Simulation summary

We ran DFT-PBEsol on Cu3AsSe4 [I-42m] (+1.5% shear strain between [110] and [001]) (remark: without LO-TO splitting) and found that its ω_max(Γ) is 224 cm-1.

When Mg2BeHgZn2TeS5 [P1, #1] is calculated with DFT-PBEsol, the formation energy is -0.9 eV atom⁻¹.

When Te2AsPSe [C2/m, #12] is calculated with DFT (LDA), the G_VRH is 26.95 GPa, the Hill-averaged Young's modulus is 66.82 GPa, the frequency of the highest optical mode at Γ in the computed cell is 292.7 cm-1 and the Voigt-Reuss-Hill Poisson ratio ν_VRH is 0.240.

When tin dioxide [Pnma, #62] is calculated with DFT-PBEsol, the mean atomic volume is 12 Å³/atom. Experimentally, SnO2 (P42/mnm) has a volume of 11.91 Å³/atom (diffraction).

We ran SevenNet-l3i5 (machine-learned potential) on PdSiTe [F-43m, #216] and found that its mean atomic volume is 22 Å³/atom.

We ran DFT-r2SCAN on MgGeN2 [R-3m] (-1.5% biaxial strain in the (10-10) plane) and found that its mean atomic volume is 9 Å³/atom.

We ran DFT-HSE06 on V2NSb [P6_3/mmc, #194] and found that its formation energy is -0.6 eV atom⁻¹.

When BaNi2P2 [I4/mmm, #139] (ε_biax = +1.2% in the (001) plane) is calculated with PBEsol+SOC, the N(E) within ~0.2 eV of EF is 0.718 states/eV per atom.